Computed values

| Formula | Symmetry | Case | Functional | Remark | Result | expt. |
|---|---|---|---|---|---|---|
| TaAs2 | C2/m | under -0.8% of biaxial strain in the (010) plane | PBEsol | - | lattice constant a 9.270 Å; lattice constant b 3.390 Å; lattice constant c 7.693 Å | TaAs2 (C2/m): a = 9.329, b = 3.385, c = 7.753 Å (powder XRD, on the paper's own axes) |
| (001)-oriented BaSn surface | Cmcm | 11.8 Å thick film | PBE | - | density of states within about 0.2 eV of the Fermi level 0.677 states/eV per atom | - |
| ε-indium(II) selenide | P-6m2 | sheet, 1L | PBE+D3(BJ) | - | mean electron effective mass 0.18 m_e | - |
| (11-20)-oriented GeSi2Sn surface | P3m1 | 10.3 Å slab, dangling bonds saturated with H | PBEsol | - | computed band gap 1.0 eV | - |
| B2ScTa | Pmn21 | - | PET-OMAD-S (machine-learned potential) | - | formation energy -0.7 eV/atom | - |
| CdS3Zn2 | P3m1 | - | HSE06 | - | computed widest gap near the Fermi level 2.538 eV; computed gap between filled and empty levels 2.538 eV | - |
| Ag3AuCu2In2 | Pmm2 | - | PBEsol | - | density 10.75 g/cm³; lattice constant a 2.978 Å; mean distance from Au to its 10 nearest neighbours 2.812 Å | - |
| GeSb4SnTe8 | C2/m | sheet, layer count 2 | rev-vdW-DF2 | - | ionization energy 4.8 eV | - |
| Ge3O8Sn | P2 | neutral germanium vacancy defect (site 1 of 3), calculated in a cell of 24 atoms | PBEsol | - | net spin moment of the cell 4 μB; largest spin moment on one atom 0.348 μB | - |
| wurtzite cadmium(II) selenide | - | selenium-site arsenic, 1 out of 18 | PBEsol | doubtful | net spin moment of the cell 0.263 μB; largest spin moment on one atom 0.047 μB | - |
| α-molybdenum(IV) telluride | - | sheet, layer count 2 | LDA | - | mean electron effective mass 0.54 m_e | - |
| KOTl | C2/m | - | PBEsol | - | static dielectric constant 10 | - |